Calculated properties

When monoclinic Li₂SO₄ (-2.25% [010] uniaxial strain) is calculated with r2SCAN+D3(BJ), the theoretical lowest direct bandgap is 7.115 eV. We ran PBEsol on a free-standing 2D crystal of ZnGeBr₆ and found that its theoretical lowest direct bandgap is 1.543 eV. When orthorhombic perovskite BaTiO₃ is calculated with HSE06, the theoretical lowest direct bandgap is 3.993 eV. Experiment gives BaTiO3 (P4mm) a smallest direct gap of 3.05 eV (298 K, optical absorption). We ran LDA on K₂AgGaF₆ (Fm-3m) and found that its theoretical lowest direct bandgap is 1.907 eV. We ran HSE06@PBE on YGa2AlN4 (Pm) (-2.4% biaxial strain in the (001) plane) and found that its theoretical lowest direct bandgap is 3.428 eV. When RbK5Cl6 (C2/m) (+2.25% biaxial strain in the (100) plane, other dimensions held) is calculated with PBE+D3, the theoretical lowest direct bandgap is 4.777 eV. We ran r2SCAN+rVV10 on Pb₂InVO₆ (Pmm2) and found that its theoretical lowest direct bandgap is 1.493 eV. When a free-standing 2D crystal of TiSSe (using the HfSSe cell parameters) is calculated with PBEsol, the theoretical lowest direct bandgap is 0.282 eV. When InGa₂AlO₆ (Cm) (-0.75% isotropic strain within the (010) plane) is calculated with PBE, the theoretical lowest direct bandgap is 2.086 eV. When a free-standing 2D crystal of ordered W₀.₅Mo₀.₅S₂ (uniaxial Δa/a0 = +3.2% at fixed transverse dimensions, with a the shortest lattice vector) is calculated with revPBE, the theoretical lowest direct bandgap is 1.486 eV. When YSc₂Ga₂N₅ (R-3m) (using the YSc₂In₂N₅ cell parameters) is calculated with PBEsol, the theoretical lowest direct bandgap is 1.589 eV. When RbNaSe (Cmcm) is calculated with HSE06@PBE, the theoretical lowest direct bandgap is 2.015 eV. When ordered Sn₀.₂Si₀.₈C (R3m) (under 6 GPa) is calculated with PBE0+D3(BJ)-ATM, the theoretical lowest direct bandgap is 4.288 eV. We ran HSE06 on RuFe₃Si₄ (R3) (-0.5% isotropic strain within the (0001) plane) (remark: doubtful: the step to a band edge, which was taken from another method's bands, may not hold here) and found that its theoretical lowest direct bandgap is 1.213 eV. We ran r2SCAN+rVV10 on cubic TiO₂ (Fm-3m) and found that its theoretical lowest direct bandgap is 2.182 eV. In experiments on TiO2 (anatase, I41/amd), the smallest direct gap is 3.98 eV (experiment quoted from earlier work). We ran HSE06 on a free-standing 2D crystal of SnSc₂Te₄ and found that its theoretical lowest direct bandgap is 1.623 eV. When a sheet of GeS (+1.6% uniaxial strain in its plane, at right angles to a shortest lattice vector) is calculated with GLLB-SC, the theoretical lowest direct bandgap is 2.467 eV. When ordered SnS₀.₅Se₁.₅ (P3m1) is calculated with GW (G₀W₀@PBE), the theoretical lowest direct bandgap is 1.402 eV. We ran HSE06@PBE on Na₄Au₂SbAs (Amm2) and found that its theoretical lowest direct bandgap is 0.761 eV. We ran PBEsol on LaHfNO₂ (Pmma) and found that its theoretical lowest direct bandgap is 1.272 eV. Experiment gives LaHfNO2 (Pnma) a band gap of 3.35 eV. We ran LDA on YInN₂ (R-3m) and found that its theoretical lowest direct bandgap is 2.160 eV. When a sheet of MoSeTe (+1.2% biaxial strain in its plane) is calculated with HSE06@PBE, the theoretical lowest direct bandgap is 1.548 eV. We ran HSE06@PBE on CdCl₂ (R-3m) and found that its theoretical lowest direct bandgap is 4.920 eV. In the lab, CdCl2 (R-3m) shows a band gap of 6.4 eV (single crystal, near-normal-incidence reflectance). We ran HSE06@PBE on AlAs (under 4 GPa) and found that its theoretical lowest direct bandgap is 3.004 eV. Experiment gives AlAs (cubic, F-43m) at ambient pressure a smallest direct gap of 2.95 eV. We ran LDA on Sc₂Ge₂Te₅ (P-3m1) (+2% isotropic strain within the (0001) plane) and found that its theoretical lowest direct bandgap is 0.689 eV. We ran r2SCAN on InAl3AsSb3 (Cm) and found that its theoretical lowest direct bandgap is 0.720 eV. We ran PBEsol on a free-standing 2D crystal of TlGaTe₂ (uniaxial ΔL/L0 = +0.75% along the in-plane direction orthogonal to a shortest lattice vector) and found that its theoretical lowest direct bandgap is 0.627 eV. We ran rev-vdW-DF2 on Hf2S3Se (P3m1) and found that its theoretical lowest direct bandgap is 1.324 eV. When Mg₂As₂O₇ (C2/m) (using the Cd₂As₂O₇ cell parameters) is calculated with PBEsol, the theoretical lowest direct bandgap is 2.452 eV. We ran PBE on BaSnF₆ (R-3) and found that its theoretical lowest direct bandgap is 5.564 eV. We ran PBE on ordered W₀.₂₅Mo₀.₇₅Te₂ (P-6m2) (-2.4% isotropic strain within the (0001) plane) and found that its theoretical lowest direct bandgap is 1.186 eV. When fluorite-type SiO₂ (Fm-3m) is calculated with rSCAN, the theoretical lowest direct bandgap is 2.574 eV. Experimentally, SiO2 (P42/mnm) has an optical gap of 8.75 eV (single crystal, 290 K, optical absorption threshold).